{"formula": "zinc-blende AlSb", "case": "biaxial ε∥ = -1%, (111) plane", "expt.": "unstrained AlSb (F-43m): volume = 28.86 Å³/atom (diffraction)", "xc": "r²SCAN", "mean atomic volume [Å^3/atom]": 29.1}
{"formula": "TaNb2N5", "sg": "Cmc21", "xc": "GGA-PBEsol", "compression modulus [GPa]": 241}